Simulation summary

crystal  symmetry  case  experiment  theory  result
Rb2ZnSn  Cmcm  -  -  DFT-HSE06  magnetic moment 0.00 μB/atom
BaAuPb3  P4/nmm  -  -  DFT-r2SCAN  theoretical density 9.89 g cm⁻³; energy relative to competing phases 24 meV per atom; atomisation energy per atom 3.23 eV/atom; DOS at EF 0.45 per eV per atom
Na5Pt3B  P-62m  -  -  r2SCAN, for the best-conducting or the mean polarisation  ħω at interband Im ε = 1 (best-conducting or mean polarization) 0.34 eV; lowest plasmon energy (best-conducting or mean polarization) 1.35 eV
Ba2TaNbO6  Fm-3m  -  -  r2SCAN, from the optical spectrum  Drude plasma frequency 4.26 eV
cobalt ditelluride  P-3m1  -  -  isotropic Eliashberg theory in PBEsol  isotropic Eliashberg Tc 0.7 K
Ga2TeSe2  Cc  -  -  DFT-r2SCAN  theoretical density 5.09 g cm⁻³; energy relative to competing phases 31 meV per atom; atomisation energy per atom 3.19 eV/atom
PdAsS  Pca21  wavelength: 633, thickness: 10  -  DFT-PBEsol  chroma in the L*a*b* color space 3; fraction of incident solar radiation absorbed by a flat surface 49 %; visible light transmittance of a 10 nm thick film 27 %; spectral width of the hyperbolic region 0.00 eV
Mg3Cu2Sn3  Imm2  -  -  DFT-r2SCAN  theoretical density 5.35 g cm⁻³; energy relative to competing phases 80 meV per atom; atomisation energy per atom 2.95 eV/atom; DOS at EF 0.40 per eV per atom
BaIn2Pb2  C2/m  -  -  r2SCAN, for the best-conducting or the mean polarisation  lowest plasmon energy (best-conducting or mean polarization) 10.28 eV
molybdenum phosphide  P-6m2  -  volume = 14.35 Å³/atom (diffraction)  PBEsol, at 300 K with vibrations  finite-temperature volume V at room temperature (DFT-PBEsol, vibrations included) 14.22 Å3/atom
Bi4Re2O13  P21  -  -  DFT-r2SCAN  ε∞ 4.14; minimum optical phonon frequency at q = 0 28 1/cm; maximum phonon frequency ω_max at Γ (with NAC) 992 1/cm
Hf2Nb3  I4/mmm  -  -  DFT-PBE  calculated energy band gap 0.00 eV